## Lu2WMo (P4mm)
PET-MAD-S 1.6 (machine-learned potential) results
average volume per atom: 21.4 Å3/atom

## tungsten carbide (P4/nmm)
rSCAN results
average volume per atom: 10.4 Å3/atom
measured: WC (P-6m2): volume 10.38 Å³/atom (300 K, diffraction)

## CuNi2VS4 (P-42m)
PBEsol results
average volume per atom: 17.8 Å3/atom

## Hg4ZnSe4Te (Imm2), -2% biaxial strain in the (001) plane
SevenNet-l3i5 (machine-learned potential) results
average volume per atom: 30.1 Å3/atom